GGA-PBEsol predicts that BaAuP (P-6m2) (remark: doubtful: it includes the strain energy of another functional's geometry) has a ΔH_f of -0.94 eV atom⁻¹.
rMS-RPBEl predicts that Cd3Al2P4 (C2/c) has a ΔH_f of -0.20 eV atom⁻¹.
MACE-MPA-0 (machine-learned potential) gives Hf7NbC2N2 (Pmm2) a ΔH_f of -0.95 eV atom⁻¹.
HSE06 hybrid DFT predicts that Al3As2Sb (P-3m1) (remark: doubtful: it includes the strain energy of another functional's geometry) has a ΔH_f of -0.20 eV atom⁻¹.
vdW-DF3-opt1 gives LiAlS2 (I-42d) a ΔH_f of -1.43 eV atom⁻¹.
MS0 predicts that ordered Cs0.5K0.5NbO3 (Amm2) has a ΔH_f of -2.62 eV atom⁻¹.
GGA-PBEsol gives Y3MnO (P4/mbm) a ΔH_f of -1.09 eV atom⁻¹.
r2SCAN meta-GGA predicts that SrMg2Pt (Cmcm) has a ΔH_f of -0.65 eV atom⁻¹.
MACE-MPA-0 (machine-learned potential) predicts that Co3Ge2Se2 (R-3m) has a ΔH_f of -0.06 eV atom⁻¹.
BLYP gives PdNiSn4 (P4/mmm) a ΔH_f of -0.07 eV atom⁻¹.
RPA@r2SCAN gives VSn2S6 (R-3) a ΔH_f of -0.67 eV atom⁻¹.
r2SCAN meta-GGA gives P2O3 (Cmc2_1) a ΔH_f of -1.62 eV atom⁻¹. Experimentally, P4O6 (P21/m) has a formation enthalpy of -1593 kJ/mol (298 K, phosphorus reference state is red).
GGA-PBEsol gives TiPdSi (P6_3mc) a ΔH_f of -0.80 eV atom⁻¹.
r2SCAN meta-GGA gives Au3Ag4Co2In3 (P3m1) a ΔH_f of 0.13 eV atom⁻¹.
vdW-DF-cx gives TiTa2W8 (C2/m) (remark: doubtful: it includes the strain energy of another functional's geometry) a ΔH_f of -0.08 eV atom⁻¹.
BEEF-vdW gives D022-TiNi3 a ΔH_f of -0.42 eV atom⁻¹. Measurements on TiNi3 (P63/mmc) find a formation enthalpy of -169 kJ/mol (by direct synthesis calorimetry).
HSE06 hybrid DFT predicts that Sr3NbFe2S9 (P-3m1) (remark: doubtful: it includes the strain energy of another functional's geometry) has a ΔH_f of -1.12 eV atom⁻¹.
PBEsol+D3(BJ) predicts that Sr2TeI2 (R-3m) has a ΔH_f of -1.96 eV atom⁻¹.
optB88-vdW gives Mg2Zn5Se2Te5 (R3m) a ΔH_f of -0.63 eV atom⁻¹.
PET-OMat-S (machine-learned potential) gives ordered Sn0.5Ge0.5Pb4 (Imm2) a ΔH_f of 0.27 eV atom⁻¹.
GGA-PBEsol predicts that Ti2Zn3Rh3 (R-3m) has a ΔH_f of -0.42 eV atom⁻¹.
TPSS gives BaPbSn2O6 (Pmm2) (remark: doubtful: it includes the strain energy of another functional's geometry) a ΔH_f of -1.87 eV atom⁻¹.
r2SCAN meta-GGA gives ordered CsPt2Se0.5S2.5 (Cm) a ΔH_f of -0.83 eV atom⁻¹.
SevenNet-0 (machine-learned potential) predicts that Ti2Cu2Co2ZnAl (P-4m2) has a ΔH_f of -0.38 eV atom⁻¹.